First-principles data

* m-hafnium(IV) oxide, at 6 GPa: PBEsol volume 11 Å³ per atom [observed: HfO2 (P21/c) at ambient pressure: volume 11.53 Å³/atom (diffraction)]
* delafossite copper(I) gallium oxide in R-3m: AM05 volume 11 Å³ per atom [observed: volume 11.32 Å³/atom (diffraction)]